crystal, symmetry, system, functional, remark, result, expt.
ordered In0.5Al1.5O3, "R3, #146", -, PBE, -, total (electronic + ionic) dielectric constant 12.5, -
ordered CdS0.5Se0.5 (11-20) surface, "R3m, #160", 6.4 Å thin film, MACE-MPA-0 (machine-learned potential), -, surface energy 0.31 J/m2, -
inverse perovskite Sc3AlC, -, "neutral Al on the C site, 40-atom supercell, referenced to the pure elements", PBE, -, ΔEf 6.19 eV, -
Ge5Si (010) surface, "Imm2, #44", 18.0-Å-thick slab passivated with hydrogen, PBEsol, -, calculated bandgap energy 0.54 eV, -
ordered MoS0.25Se1.75, "P3m1, #156", "neutral vacant Mo site (site 2 of 4), supercell of 36 atoms", PBE+D3(BJ), "doubtful: the moment doesn't fit the electron count, so bands are partly filled on this k-mesh", net spin magnetic moment per cell 0.740 μ_B; maximum local spin moment 0.124 μ_B, -
In3Ga2AlP6, "P3m1, #156", "Pb replacing Ga (site 1 of 2), site fraction 1/6", PBEsol, doubtful, net spin magnetic moment per cell 0.250 μ_B; maximum local spin moment 0.030 μ_B, -
KNa3Ag8S6, Cm, -, PBEsol, -, ΔE_mix vs. C2/m K2Ag4S3 and C2/m Na2Ag4S3 3.102 meV per atom, -
TaNbVN3, "P3m1, #156", "neutral Nb on the vanadium site, supercell of 24 atoms", PBE, -, density of electronic states g(E) within roughly 0.4 eV on either side of the Fermi level 0.139 states/eV per atom, -
rock-salt LaSb, "Fm-3m, #225", "neutral vacant Sb site, supercell of 32 atoms", PBEsol, -, density of electronic states g(E) within roughly 0.4 eV on either side of the Fermi level 0.330 states/eV per atom, -
MgSnGe4O6, Pmm2, -, LDA, doubtful: it includes the strain energy of another functional's geometry, ΔE_mix vs. Pmm2 MgSn5O6 and Pmm2 MgGe5O6 0.165 meV per atom, -
MnP-type PdGe (010) surface, -, 7.2 Å thin film, PBE, -, average nearest-neighbor distance 2.484 Å; distance between the top and bottom atomic planes of the slab 5.228 Å; minimum interatomic distance 2.464 Å, -
LaAlH6 (11-20) surface, "R-3m, #166", 16.1 Å thin film, r2SCAN, doubtful: it includes the strain energy of another functional's geometry, surface energy 0.51 J/m2, -
ordered Sn0.25Si0.75O2, "Cmmm, #65", "neutral vacant O site (next to 2 Si and 1 Sn), 24-atom supercell, referenced to the pure elements", r2SCAN, -, ΔEf 5.12 eV, -
In6P3SbAs2, "P31m, #157", "O replacing P, site fraction 1/9", PBE, doubtful, net spin magnetic moment per cell 0.000 μ_B; maximum local spin moment 0.000 μ_B, -
Ti2NbAlC2, "P3m1, #156", "W replacing Nb (6-fold site), site fraction 1/8", PBE, -, substitution energy E_sub 0.93 eV, -
CsInI2 (10-10) surface, "P-3m1, #164", 4.5 Å thin film, r2SCAN, -, ionisation energy 5.25 eV, -
TiPtSiGe (100) surface, "Pmn2_1, #31", 7.2 Å thin film, PBEsol, -, density of electronic states g(E) within roughly 0.2 eV on either side of the Fermi level 0.778 states/eV per atom, -
CrNiTe2 (11-20) surface, "P-3m1, #164", 8.0 Å thin film, PBE, -, density of electronic states g(E) within roughly 0.2 eV on either side of the Fermi level 0.752 states/eV per atom; DOS spin polarization near EF 28.37 %; maximum local spin moment 3.028 μ_B, -
ordered Sc0.5Al0.5N, "P4/mmm, #123", -, PBE0, -, calculated bandgap energy 2.53 eV, -
Mg3ZnCd2O6, "Pm, #6", -, r2SCAN, -, formation energy per atom -2.09 eV atom⁻¹, -
Cu6AlSn, "Pmm2, #25", -, r²SCAN+rVV10, -, density of electronic states g(E) within roughly 0.4 eV on either side of the Fermi level 0.278 states/eV per atom, -
ordered Sn0.5Ge0.5, "P-3m1, #164", "neutral interstitial Ge, supercell of 36 atoms", LDA, -, density of electronic states g(E) within roughly 0.4 eV on either side of the Fermi level 0.461 states/eV per atom, -
tetragonal SrTiO3, I4/mcm, -, r2SCAN, -, mean atomic volume 12.0 A^3/atom, volume = 11.84 Å³/atom (diffraction)
ordered TiCoSb0.25As0.75, "P-43m, #215", -, PBE, -, Voigt–Reuss–Hill shear modulus 84.36 GPa; VRH Young's modulus 214.3 GPa; maximum phonon frequency at Γ (simulation cell) 312.6 1/cm; ΔE_mix vs. F-43m TiCoSb and F-43m TiCoAs 25.12 meV per atom; polycrystalline Poisson's ratio ν (Hill average) 0.270; longitudinal acoustic velocity (polycrystalline average) 6.187 km/s, -